First-principles data

Compound; Symmetry; Case; Theory; Volume per atom [Å^3/atom]; experiment
Hf3Se4Te2; C2/m; at 1.5 GPa; optB88-vdW; 26.9; -
rock salt ClCu; -; -; optB88-vdW; 17.0; ClCu (P63mc): volume 21.25 Å³/atom (diffraction)
Ga2N3Y; #164; -; GGA-PBE; 11.4; -
Zn3Sc2O6; R3m; -; GGA-PBEsol; 12.1; -
YSc2AlN4; C2; -1.5% biaxial strain in the (100) plane; GGA-PBEsol; 11.1; -
CdS3TeZn3; #156; -; r²SCAN; 23.0; -
HgZnTe2; R3m; -; GGA-PBEsol; 31.2; -
AlAsGa2Sb2; #44; -; PET-MAD-S 1.6 (machine-learned potential); 26.9; -
OSb2Se2; #129; ε_[100] = -2%, uniaxial; SevenNet-0+D3(BJ) (machine-learned potential); 22.0; -
MgO4Zn3; #156; under biaxial strain of -0.8% in the (0001) plane; GGA-PBEsol; 11.8; -
STeZn2; #115; under biaxial strain of -0.75% in the (110) plane; GGA-PBE; 24.5; -
Ge2SiN4; Pm; +1% uniaxial strain along [010]; PET-OMAD-S+D3(BJ) (machine-learned potential); 11.6; -